First-principles data

crystal  symmetry  case  functional  result  observed
RuRh4Ni5  P3m1, no. 156  -  PET-OMat-S (machine-learned potential)  stiffness matrix element C44 67.57 GPa; Poisson's ratio (Voigt–Reuss–Hill average) 0.323; polycrystalline P-wave velocity 5.663 km s⁻¹; aggregate shear-wave velocity VS 2.895 km s⁻¹; θD from elastic constants 414.4 K  -
LaZrO2  R-3m, no. 166  -  SevenNet-l3i5 (machine-learned potential)  stiffness matrix element C44 54.07 GPa; Poisson's ratio (Voigt–Reuss–Hill average) 0.369; polycrystalline P-wave velocity 6.022 km s⁻¹; aggregate shear-wave velocity VS 2.744 km s⁻¹; θD from elastic constants 373.6 K  -
ZrMo7  P4/mmm, no. 123  -  EAM (force field)  stiffness matrix element C44 106.2 GPa; Poisson's ratio (Voigt–Reuss–Hill average) 0.311; polycrystalline P-wave velocity 6.403 km s⁻¹; aggregate shear-wave velocity VS 3.352 km s⁻¹; θD from elastic constants 441.5 K  -
Tl2CdSiS4  I-42m, no. 121  lattice parameters set to Tl2CdGeS4 values  MACE-MPA-0 (machine-learned potential)  stiffness matrix element C44 6.35 GPa; Poisson's ratio (Voigt–Reuss–Hill average) 0.330; polycrystalline P-wave velocity 2.693 km s⁻¹; aggregate shear-wave velocity VS 1.357 km s⁻¹; θD from elastic constants 152.3 K  -
BiVO3  R3c  -  PET-OMat-S (machine-learned potential)  stiffness matrix element C44 42.17 GPa; Poisson's ratio (Voigt–Reuss–Hill average) 0.339; polycrystalline P-wave velocity 4.693 km s⁻¹; aggregate shear-wave velocity VS 2.316 km s⁻¹; θD from elastic constants 329.4 K  -
LiCd2GaSe4  I-4  -  MACE-MPA-0 (machine-learned potential)  stiffness matrix element C44 21.62 GPa; Poisson's ratio (Voigt–Reuss–Hill average) 0.309; polycrystalline P-wave velocity 3.464 km s⁻¹; aggregate shear-wave velocity VS 1.819 km s⁻¹; θD from elastic constants 202.1 K  -
PbGe14Si  P3m1  -  PET-OMat-S (machine-learned potential)  stiffness matrix element C44 31.11 GPa; Poisson's ratio (Voigt–Reuss–Hill average) 0.230; polycrystalline P-wave velocity 4.345 km s⁻¹; aggregate shear-wave velocity VS 2.574 km s⁻¹; θD from elastic constants 291.2 K  -
HfMgTi2P2  I4mm, no. 107  -  r²SCAN  stiffness matrix element C44 75.41 GPa; Poisson's ratio (Voigt–Reuss–Hill average) 0.300; polycrystalline P-wave velocity 5.826 km s⁻¹; aggregate shear-wave velocity VS 3.116 km s⁻¹; θD from elastic constants 408.9 K  -
KAgH3  I4/mmm, no. 139  -  GGA-PBEsol  stiffness matrix element C44 26.21 GPa; Poisson's ratio (Voigt–Reuss–Hill average) 0.185; polycrystalline P-wave velocity 3.171 km s⁻¹; aggregate shear-wave velocity VS 1.972 km s⁻¹; θD from elastic constants 278.5 K  -
TiNb3Co7Ag  R3m, no. 160  -  PET-OMat-S (machine-learned potential)  stiffness matrix element C44 88.26 GPa; Poisson's ratio (Voigt–Reuss–Hill average) 0.275; polycrystalline P-wave velocity 5.872 km s⁻¹; aggregate shear-wave velocity VS 3.272 km s⁻¹; θD from elastic constants 458.0 K  -
SrNa2S2  I4/mmm, no. 139  lattice parameters set to SrAg2S2 values  PET-OMAD-S (machine-learned potential)  stiffness matrix element C44 8.43 GPa; Poisson's ratio (Voigt–Reuss–Hill average) 0.359  -
ε-Mn4N  -  -  HSE  stiffness matrix element C44 46.86 GPa; maximum local spin moment 4.156 μB; Poisson's ratio (Voigt–Reuss–Hill average) 0.361; polycrystalline P-wave velocity 5.317 km s⁻¹; aggregate shear-wave velocity VS 2.480 km s⁻¹; θD from elastic constants 349.4 K  ordered moment = 3.8 μB (for Mn, 1a site)
SrAgSb  P-6m2, no. 187  -  PET-MAD-S 1.6 (machine-learned potential)  stiffness matrix element C44 22.00 GPa; Poisson's ratio (Voigt–Reuss–Hill average) 0.233; polycrystalline P-wave velocity 3.622 km s⁻¹; aggregate shear-wave velocity VS 2.139 km s⁻¹; θD from elastic constants 230.2 K  SrAgSb (P63/mmc): longitudinal speed of sound = 3.803 km/s (polycrystal, 295 K, ultrasonic pulse), transverse speed of sound = 2.236 km/s (polycrystal, 295 K, ultrasonic pulse), Debye temperature = 243 K (polycrystal, from elastic constants, from room-temperature ultrasonic sound velocities)
Mg2Hg2S3Se  R3m, no. 160  -  PET-OMat-S (machine-learned potential)  stiffness matrix element C44 14.57 GPa; Poisson's ratio (Voigt–Reuss–Hill average) 0.349; polycrystalline P-wave velocity 3.773 km s⁻¹; aggregate shear-wave velocity VS 1.819 km s⁻¹; θD from elastic constants 205.9 K  -
Ba3V2O6  I4/mmm, no. 139  -  MACE-MPA-0 (machine-learned potential)  stiffness matrix element C44 35.17 GPa; Poisson's ratio (Voigt–Reuss–Hill average) 0.315  -
Ca2MgAsN  P4/mmm, no. 123  -  HSE  stiffness matrix element C44 67.35 GPa; Poisson's ratio (Voigt–Reuss–Hill average) 0.170; polycrystalline P-wave velocity 6.813 km s⁻¹; aggregate shear-wave velocity VS 4.296 km s⁻¹; θD from elastic constants 526.0 K  -
CaYFe2O5  P4/mmm, no. 123  -  PET-OMat-S (machine-learned potential)  stiffness matrix element C44 34.31 GPa; Poisson's ratio (Voigt–Reuss–Hill average) 0.330; polycrystalline P-wave velocity 6.262 km s⁻¹; aggregate shear-wave velocity VS 3.154 km s⁻¹; θD from elastic constants 452.5 K  -
CdCu8  I4/mmm, no. 139  -  SevenNet-l3i5 (machine-learned potential)  stiffness matrix element C44 51.63 GPa; Poisson's ratio (Voigt–Reuss–Hill average) 0.396; polycrystalline P-wave velocity 4.538 km s⁻¹; aggregate shear-wave velocity VS 1.885 km s⁻¹; θD from elastic constants 270.9 K  -
BaAl2SnO6  R-3, no. 148  -  MACE-MPA-0+D3(BJ) (machine-learned potential)  stiffness matrix element C44 22.28 GPa; Poisson's ratio (Voigt–Reuss–Hill average) 0.322; polycrystalline P-wave velocity 6.199 km s⁻¹; aggregate shear-wave velocity VS 3.174 km s⁻¹; θD from elastic constants 433.7 K  -
Na2TlAsO4  I-42m  -  SevenNet-l3i5 (machine-learned potential)  stiffness matrix element C44 17.37 GPa; Poisson's ratio (Voigt–Reuss–Hill average) 0.340; polycrystalline P-wave velocity 3.541 km s⁻¹; aggregate shear-wave velocity VS 1.744 km s⁻¹; θD from elastic constants 229.1 K  -
TiRuNiSi3  R3m  -  PET-OMat-S (machine-learned potential)  stiffness matrix element C44 68.32 GPa; Poisson's ratio (Voigt–Reuss–Hill average) 0.371; polycrystalline P-wave velocity 6.359 km s⁻¹; aggregate shear-wave velocity VS 2.876 km s⁻¹; θD from elastic constants 392.5 K  -
Cs2Rb2HgSb2  R-3m, no. 166  lattice parameters set to Cs2K2HgSb2 values  PET-MAD-S 1.6 (machine-learned potential)  stiffness matrix element C44 3.32 GPa; Poisson's ratio (Voigt–Reuss–Hill average) 0.324; polycrystalline P-wave velocity 2.121 km s⁻¹; aggregate shear-wave velocity VS 1.083 km s⁻¹; θD from elastic constants 97.72 K  -
Rh2CoAl3  P4/mmm, no. 123  -  MACE-MPA-0 (machine-learned potential)  stiffness matrix element C44 120.1 GPa; Poisson's ratio (Voigt–Reuss–Hill average) 0.272; polycrystalline P-wave velocity 6.829 km s⁻¹; aggregate shear-wave velocity VS 3.820 km s⁻¹; θD from elastic constants 539.7 K  -
Ni5Pd  P4/mmm, no. 123  -  EAM (force field)  stiffness matrix element C44 96.57 GPa; Poisson's ratio (Voigt–Reuss–Hill average) 0.316; polycrystalline P-wave velocity 5.156 km s⁻¹; aggregate shear-wave velocity VS 2.674 km s⁻¹; θD from elastic constants 393.1 K  -